Simulation summary

Compound & Space group & Case & experimental value & Theory & Calculated E$_{gap}$ [eV] \\
\hline
ZrSn2PtS8 & P3m1 & +3% uniaxial strain along [1-100], other dimensions held & - & HSE06 & 1.4 \\
Ba$_{2}$NiAg$_{3}$Si$_{2}$ & P3m1 & - & - & HSE06 & 0.0 \\
AlInTa$_{2}$O$_{8}$ & Cm & - & - & r2SCAN & 4.4 \\
Fr$_{2}$PdF$_{6}$ & Fm$\bar{3}$m & - & - & SCAN+rVV10 & 2.8 \\
MoCrSb4 & Cm & +2.4% biaxial strain in the (001) plane & - & PBEsol+DMFT & 0.0 \\
RuRhCo$_{2}$Al$_{4}$ & I4/mmm & +1.5% biaxial strain in the (001) plane & - & SCAN+rVV10 & 0.0 \\
LuBiO$_{4}$ & P2$_{1}$/c & -0.5% uniaxial strain along [001] & - & PBE0 & 3.1 \\
IrAlO$_{4}$ & I4$_{1}$md & at 10 GPa & - & MS-B86bl & 0.0 \\
Zn3V2O8 & R-3m & -2% biaxial strain in the (0001) plane & unstrained Zn3V2O8 (Cmce): band gap = 2.96 eV (powder, UV-vis absorption edge with integrating sphere) & GLLB-SC & 4.4 \\
HgZn2SeTe2 & C222 & - & - & BLYP & 0.0 \\
Cu$_{2}$SiSe$_{3}$ & Cc & - & - & HSE06 & 1.4 \\
Be$_{2}$Sn$_{2}$P$_{3}$As & C2 & - & - & GW (G0W0@HSE06) & 1.7 \\